{"compound": "vanadium pentoxide (V2O5)", "space_group": "C2, monoclinic", "method": "r²SCAN+rVV10", "magnetic moment [Bohr magnetons per atom]": 0.00}
{"compound": "Sc2SiO5", "space_group": "P21/c", "method": "r2SCAN", "magnetic moment [Bohr magnetons per atom]": 0.00}
{"compound": "CuSc3O6", "space_group": "P-1, triclinic", "method": "r2SCAN", "magnetic moment [Bohr magnetons per atom]": 0.00}
{"compound": "Ta8Nb8InSe7", "space_group": "P4mm, tetragonal", "method": "r²SCAN+rVV10", "magnetic moment [Bohr magnetons per atom]": 0.00}
{"compound": "Ti3Sn", "space_group": "Fm-3m, cubic", "method": "r2SCAN", "magnetic moment [Bohr magnetons per atom]": 0.48}
{"compound": "rutile titanium dioxide", "space_group": "P4_2/mnm, tetragonal", "method": "r²SCAN+U", "magnetic moment [Bohr magnetons per atom]": 0.00}
{"compound": "Ag2SnBr4", "space_group": "I4/mmm, tetragonal", "method": "r²SCAN+rVV10", "magnetic moment [Bohr magnetons per atom]": 0.00}
{"compound": "RhPt2", "space_group": "P-3m1, trigonal", "method": "r²SCAN+rVV10", "remark": "the magnetic order is undecided", "magnetic moment [Bohr magnetons per atom]": 0.00}
{"compound": "Hg2Al2S5", "space_group": "C2, monoclinic", "method": "r2SCAN", "magnetic moment [Bohr magnetons per atom]": 0.00}
{"compound": "Cs5Ba4Ta4O16", "space_group": "Cmmm", "method": "r²SCAN+rVV10", "magnetic moment [Bohr magnetons per atom]": 0.00}
{"compound": "MgMnAuTe6", "space_group": "Pca21", "method": "r2SCAN", "magnetic moment [Bohr magnetons per atom]": 0.00}
{"compound": "Cd2(OH)2ClF", "space_group": "Pmc2_1, orthorhombic", "method": "r²SCAN+rVV10", "magnetic moment [Bohr magnetons per atom]": 0.00}
{"compound": "Cs2Th2O5", "space_group": "C2/m, monoclinic", "method": "r2SCAN", "magnetic moment [Bohr magnetons per atom]": 0.00}
{"compound": "Ni2CuZn2Bi", "space_group": "P4/nmm, tetragonal", "method": "r2SCAN", "magnetic moment [Bohr magnetons per atom]": 0.00}
{"compound": "ZnGaBr3", "space_group": "P2_1/c, monoclinic", "method": "r2SCAN", "magnetic moment [Bohr magnetons per atom]": 0.00}
{"compound": "HoSe2", "space_group": "P4/nmm, tetragonal", "method": "r2SCAN", "remark": "4f moments left out", "magnetic moment [Bohr magnetons per atom]": 0.00}
{"compound": "NaB9As2P8", "space_group": "C222, orthorhombic", "method": "PBEsol", "magnetic moment [Bohr magnetons per atom]": 0.00}
{"compound": "tungsten trioxide (WO3)", "space_group": "Pnma, orthorhombic", "method": "r²SCAN+U", "magnetic moment [Bohr magnetons per atom]": 0.00}
{"compound": "K12BaY13SbS25", "space_group": "R3, rhombohedral", "method": "r2SCAN", "magnetic moment [Bohr magnetons per atom]": 0.00}
{"compound": "V12Ni8GeSi3", "space_group": "R-3m, rhombohedral", "method": "r2SCAN", "magnetic moment [Bohr magnetons per atom]": 0.85}
{"compound": "praseodymium tetraboride (PrB4)", "space_group": "P4/mbm, tetragonal", "experiment": "saturation moment per atom = 0.42 μB (magnetization)", "method": "r2SCAN", "remark": "4f moments left out", "magnetic moment [Bohr magnetons per atom]": 0.00}
{"compound": "Li2Cr2O7", "space_group": "C2/c", "method": "r2SCAN", "magnetic moment [Bohr magnetons per atom]": 0.00}
{"compound": "BaMg2N2", "space_group": "P-3m1, trigonal", "method": "r²SCAN+rVV10", "magnetic moment [Bohr magnetons per atom]": 0.00}
{"compound": "SmTe2I", "space_group": "Cmcm, orthorhombic", "method": "r²SCAN+rVV10", "remark": "4f moments left out", "magnetic moment [Bohr magnetons per atom]": 0.00}